First-principles data

Formula & Space group & Case & Theory & Remark & Result & experiment \\
\hline
CdTiNSb & P3m1 & - & HSEsol & - & calculated direct gap Eg,dir 1.379 eV & - \\
alpha-tin & - & +0.5% (111) biaxial strain & GGA-PBEsol & - & calculated electronic band gap 0.00 eV & unstrained Sn (α, Fd-3m): band gap = 0.0 eV (300 K) \\
Li4NiZnSi2 & P-3m1, no. 164 & - & GGA-PBE & - & lattice parameter along the a axis 4.074 Å; unit-cell edge length c 16.42 Å & - \\
TlI-type AgCl & Cmcm & - & GGA-PBE & - & energy relative to the rock-salt phase 34.04 meV/atom & - \\
CuCd & Fd-3m & - & GGA-PBE & - & atomic volume 16.2 Å3/atom & - \\
AuCuSn2 & P-6m2, no. 187 & -3% [1-100] uniaxial strain, lateral dimensions fixed & GGA-PBEsol & - & electronic DOS in a window of about ±0.2 eV centered on the Fermi energy 0.338 states/eV per atom; E(ε) − E(0) 8.467 meV/atom; axial stress under uniaxial loading (tensile positive) -4.226 GPa & - \\
FePd2Pt & Pmmm, no. 47 & under uniaxial strain of +1.6% in the [010] direction & LAK & - & magnetic moment per atom 1.05 μB/atom & - \\
Ba2SrSi6N2O12 & P3, no. 143 & at 3 GPa & MACE-MPA-0 (machine-learned potential) & - & atomic volume 13.4 Å3/atom & - \\
In6N5As & Cm & - & GGA-PBE & - & electronic DOS in a window of about ±0.4 eV centered on the Fermi energy 0.070 states/eV per atom & - \\
ZrRuGe2Si2 & C2, no. 5 & under uniaxial strain of -2% in the [010] direction & GGA-PBEsol & doubtful: the average over energy may be far from the value at the Fermi level itself, and can even change the other way & electronic DOS in a window of about ±0.2 eV centered on the Fermi energy 0.237 states/eV per atom & - \\
In4Se3S & Pm-3m & - & LDA & - & electronic DOS in a window of about ±0.2 eV centered on the Fermi energy 0.509 states/eV per atom & - \\
lithium indium telluride & Fd-3m, no. 227 & - & GGA-PBEsol & - & Voigt–Reuss–Hill shear modulus 20.96 GPa; E_Hill 52.71 GPa; total energy with respect to the R-3m-ordered phase 0.522 meV/atom; νH 0.257; speed of sound (longitudinal, polycrystalline) 3.274 km/s; transverse sound velocity vt of the polycrystalline aggregate 1.872 km/s & - \\
MnNbGa2 & Pmn21, no. 31 & - & GGA-PBEsol & not the ground state & electronic DOS in a window of about ±0.2 eV centered on the Fermi energy 0.584 states/eV per atom; spin polarization near the Fermi level 3.44 %; maximum site-projected spin moment 2.096 μ_B & - \\
TaNi3 & Pmmn, no. 59 & - & GGA-PBE & - & atomic volume 12.4 Å3/atom & volume = 12.22 Å³/atom (diffraction) \\
CuPt-type In0.5Ga0.5As & - & - & GGA-PBEsol & - & lattice parameter along the a axis 4.155 Å; unit-cell edge length c 20.43 Å; volumetric mass density 5.454 g/cm^3; mean nearest-neighbor separation 2.499 Å; d_min(Ga–first shell) 2.447 Å; longest Ga bond length in the first coordination shell 2.515 Å & - \\
MoAg & Cmmm, no. 65 & +1.2% (010) biaxial strain & GGA-PBEsol & - & lattice parameter along the a axis 3.741 Å; lattice parameter b 3.696 Å; unit-cell edge length c 4.568 Å; volumetric mass density 10.72 g/cm^3; mean nearest-neighbor separation 2.630 Å; d_min(Ag–first shell) 2.630 Å & - \\